Simulation summary

With r²SCAN, we obtain for an AlGaPd2Sr(001) slab (P4/nmm) (terminated by a half layer of Sr over Pd and, on the other side, terminated by a half layer of Sr over Al) a mean surface excess energy per unit area of 1.12 J/m² and an azimuthally averaged mean surface stress (tensile > 0) of 0.8 N/m.
Calculations on a CuCa2O3(001) slab (Immm) (terminated by O over Ca, from the bulk band edges) with HSE yield an electron affinity (EA) of 1.2 eV.
Calculations on a MoWF6(01-12) slab (R-3) (terminated by 2 F over WMo, from the bulk band edges) with HSE yield an electron affinity (EA) of 2.5 eV.
With r²SCAN, we obtain for the (101) surface of FePd3Pt4 (I4/mmm) (ending in Fe over Pt) a WF of 4.8 eV.
With r²SCAN, we obtain for SnAuCa (F-43m) a cell volume per atom of 26 A^3/atom. Experimentally, SnAuCa (Pnma) has a volume of 23.54 Å³/atom (diffraction).
Calculations on the (001) surface of Ca2MnFeO5 (Pnma) (ending in 2 O over O, from the bulk band edges) with r2SCAN+U yield an electron affinity (EA) of 4.1 eV.
With HSE, we obtain for a lanthanum interstitial (La_{i}) in TmLaO3 (Pnma) (remark: further charges may be stable; 4f levels left out) a (-/3-) level relative to the valence band maximum of 5.74 eV and a (-/3-) level's depth below the conduction band minimum of 0.71 eV.
Calculations on an arsenic-on-boron antisite defect (AsB) in quartz-type BAsO4 (P3121) (at the chemical potential limit most favorable to the defect) with r2SCAN with HSE06 band edges (remark: further charges may be stable) yield a formation energy E_f of the defect with charge +2 for a Fermi level at the top of the valence band of -3.60 eV, a formation energy E_f of the defect with charge +1 for a Fermi level at the top of the valence band of -0.70 eV and a formation energy E_f of the defect with charge 0 for a Fermi level at the top of the valence band of 2.17 eV.